* Ni5Cu7 (space group P-3m1): r2SCAN heat of formation 0.0 eV atom⁻¹
* La$_3$Pd$_4$In$_7$ (space group C2/m): r2SCAN+rVV10 heat of formation -0.8 eV atom⁻¹
* HfMoO$_4$ (space group Cmmm): r2SCAN+rVV10 heat of formation -2.9 eV atom⁻¹
* PmMg$_2$Ir (space group Cmcm): r2SCAN heat of formation -0.5 eV atom⁻¹
* Mg$_2$AgGa$_3$ (space group Cmcm): r2SCAN heat of formation -0.1 eV atom⁻¹
* Cu$_6$Ge (space group R-3): r2SCAN heat of formation 0.0 eV atom⁻¹
* KGeIO$_6$ (space group P312): r2SCAN heat of formation -1.2 eV atom⁻¹
* NaMnAsO$_4$ (space group Pnma): r2SCAN+rVV10 heat of formation -1.8 eV atom⁻¹
* PrH2I (space group R-3m): r2SCAN+rVV10 heat of formation -1.1 eV atom⁻¹
* Sc$_6$O$_5$ (space group C2/m): r2SCAN+rVV10 heat of formation -2.9 eV atom⁻¹
* CsTm$_2$Cu$_3$Se$_5$ (space group Cmcm): r2SCAN+rVV10 heat of formation -1.3 eV atom⁻¹
* Cr3Si-type Mo$_3$Al: r2SCAN heat of formation -0.3 eV atom⁻¹
* Hg$_7$Zn$_{24}$GeS$_{32}$ (space group Cm): r2SCANh heat of formation -0.8 eV atom⁻¹
* CeB$_4$ (cerium tetraboride) (space group P4/mbm): r2SCAN+rVV10 heat of formation -0.7 eV atom⁻¹
* Mn$_2$Ga$_3$ (space group I4/mmm): r2SCAN heat of formation -0.1 eV atom⁻¹
* Rh2S3 (space group Pbcn): r2SCAN heat of formation -0.6 eV atom⁻¹ [expt.: formation enthalpy -260 kJ/mol (298 K, thermochemical tables)]
* Sr$_4$As$_2$O (space group I4/mmm): r2SCAN+rVV10 heat of formation -1.9 eV atom⁻¹
* Ca$_8$In$_{16}$O$_{31}$Se (space group R3m): r2SCANh heat of formation -2.2 eV atom⁻¹
* Ta$_2$PtBe$_2$ (space group P4/mbm): r2SCAN heat of formation -0.6 eV atom⁻¹
* Ca$_7$Zn$_{24}$SnO$_{32}$ (space group P1): B3LYP heat of formation -1.9 eV atom⁻¹
* BiAs (bismuth arsenide) (space group R3m): r2SCANh heat of formation 0.0 eV atom⁻¹
* Ag8Mg15Al8SnTe32 (space group I-4): r2SCAN heat of formation -0.7 eV atom⁻¹
* Zr$_2$O (space group P-31m): r2SCAN heat of formation -2.0 eV atom⁻¹
* Li$_2$BaAu$_3$ (space group Cmcm): PBEsol heat of formation -0.6 eV atom⁻¹
* PtSi$_{15}$C$_{16}$ (space group I-42m), non-spin-polarized: r2SCAN heat of formation -0.1 eV atom⁻¹
* Y$_5$Si$_4$ (space group P2$_1$/c): r2SCAN heat of formation -0.8 eV atom⁻¹
* GaHf$_6$N$_4$ (space group Cmcm): r2SCAN heat of formation -1.5 eV atom⁻¹
* TiOF (titanium(III) oxyfluoride) (space group P2$_1$/c): PBEsol heat of formation -3.1 eV atom⁻¹
* Dy$_4$Se$_7$ (space group P-4m2): r2SCAN heat of formation -1.9 eV atom⁻¹
* Zn12GeSi5O24 (space group P1): r2SCANh heat of formation -2.2 eV atom⁻¹
* Gd$_2$HgO$_4$ (space group C2/m): r2SCAN+rVV10 heat of formation -2.9 eV atom⁻¹
* Ba$_8$SnGe$_7$O$_{24}$ (space group P1): HSE06 heat of formation -2.3 eV atom⁻¹